Simulation summary

Calculations on intermetallic TaCoAl$_{2}$ [Fmmm, orthorhombic] (under uniaxial strain of +1.6% in the [010] direction) with LDA yield a density of electronic states g(E) within roughly 0.4 eV on either side of the Fermi level of 0.999 states/eV per atom and a maximum spin magnetic moment on a single atom of 0.664 μ_B. Calculations on a two-dimensional structure of BiSbSnTe$_{4}$ with GGA-PBE yield an electron affinity (EA) of 4.4 eV. With GGA-PBE, we obtain for the barium manganese germanide BaMnGe [P4/nmm, tetragonal] a unit-cell parameter a of 4.329 Å, a c-axis length of 9.468 Å, a ρ$_{calc}$ of 4.957 g cm⁻³ and a mean nearest-neighbour (NN) spacing of 2.825 Å. In experiments on BaMnGe (P4/nmm), a = 4.521, c = 7.906 Å (diffraction). With GGA-PBEsol, we obtain for HfVTi2O8 [Cmm2] (remark: doubtful) a spin polarization ratio near the Fermi energy of 93.22 %. Calculations on the zirconium titanium molybdenum nitride Zr$_{3}$Ti$_{3}$MoN$_{7}$ [Cm, monoclinic] with r²SCAN (remark: doubtful: it includes the strain energy of another functional's geometry) yield a ΔH$_{f}$ of -1.7 eV per atom. With PET-OMat-S (machine-learned potential), we obtain for CMo$_{2}$N$_{2}$Nb [P-6m2, hexagonal] (-0.5% (11-20) biaxial strain) a strain energy E$_{s}$ of 1.173 meV/atom and an avg. in-plane stress (+ = tension) of -3.669 GPa. With MACE-MPA-0 (machine-learned potential), we obtain for Cu$_{3}$P$_{4}$Sb$_{2}$ [P-43m, cubic] (remark: without LO-TO splitting) a highest optical phonon frequency at Γ of 329 cm-1. Calculations on a two-dimensional structure of HfS$_{2}$Se$_{2}$Ti with GGA-PBEsol yield a WF of 5.4 eV. With GGA-PBEsol, we obtain for O$_{6}$TeW [P4mm, tetragonal] an atomic volume of 14 A^3/atom. Calculations on Mo$_{3}$S$_{7}$SeW [P3m1, trigonal] with PBE+D3(BJ) yield an atomic volume of 18 A^3/atom. Calculations on the magnesium cadmium zinc oxide MgCd$_{3}$Zn$_{4}$O$_{8}$ [P3m1, trigonal] (-1% (0001) biaxial strain) with GGA-PBEsol yield an atomic volume of 13 A^3/atom. With GGA-PBE, we obtain for Sc4AlN5 [C2/m] (+2% biaxial strain in the (010) plane) a unit-cell parameter a of 10.61 Å, a cell length b of 3.113 Å, a c-axis length of 7.846 Å, a ρ$_{calc}$ of 4.062 g cm⁻³, a mean nearest-neighbour (NN) spacing of 2.204 Å and a minimum first-shell distance around Sc of 2.217 Å. With PET-OMAD-S (machine-learned potential), we obtain for galena (PbS) [Fm-3m] a compression modulus of 53 GPa. As measured, it has a bulk modulus of 62 GPa (298 K, adiabatic). With PBE+U, we obtain for Li2Ni3VO8 [P2/c] a unit-cell parameter a of 5.909 Å, a cell length b of 4.909 Å, a c-axis length of 10.72 Å and a β angle of the conventional unit cell of 108.0 degrees. Calculations on Al$_{2}$As$_{5}$Ga$_{4}$Sb [Pm, monoclinic] with GGA-PBEsol (remark: doubtful: the gap is so narrow that the bands may be inverted) yield a harmonic mean of the directional hole effective masses of 0.093 mₑ. Calculations on Ga5AlN6 [P3m1] (-0.5% biaxial strain in the (0001) plane) with GGA-PBEsol yield a harmonic mean of the directional hole effective masses of 0.519 mₑ, a strain energy E$_{s}$ of 0.753 meV/atom and an avg. in-plane stress (+ = tension) of -2.203 GPa. Calculations on Cd4SeTe3 [P-4m2] with PET-OMAD-S (machine-learned potential) yield a ΔH$_{f}$ of -0.4 eV per atom. With LDA+U, we obtain for the tantalum vanadium oxide TaVO$_{5}$ [I4mm, tetragonal] (at the lattice parameters of TaNbO$_{5}$) (remark: doubtful: the gap is so narrow that the bands may be crossed or inverted) a calculated minimum vertical band gap of 0.065 eV. Calculations on zinc-blende ZnTe with GGA-PBE yield a harmonic mean of the directional hole effective masses of 0.187 mₑ. In the lab, it shows a hole mass of 0.65 m_e (zincblende, 300 K). Calculations on TaNb2C3 [Immm] (+2% biaxial strain in the (001) plane) with LDA yield an atomic volume of 11 A^3/atom. Calculations on Ga$_{2}$In$_{3}$N$_{6}$Sb [P3m1, trigonal] with GFN1-xTB (tight binding) yield an atomic volume of 15 A^3/atom. Calculations on double perovskite La$_{2}$LiO$_{6}$Ta (-2% (001) biaxial strain) with GGA-PBEsol (remark: doubtful) yield a harmonic mean of the directional hole effective masses of 1.504 mₑ. Calculations on D019 SnV$_{3}$ with PET-OMat-S (machine-learned potential) yield a ΔH$_{f}$ of 0.0 eV per atom. Experiment gives SnV3 (cubic, Pm-3n) a formation enthalpy of -66.9 kJ/mol, or -0.173 eV/atom (298 K). Calculations on the cobalt zinc nitride Co$_{3}$ZnN [Pm-3m, cubic] (ISPIN = 1) with RPBE (remark: doubtful: it includes the strain energy of another functional's geometry) yield an energy relative to the ferromagnetically initialized state of 61.31 meV per Co atom.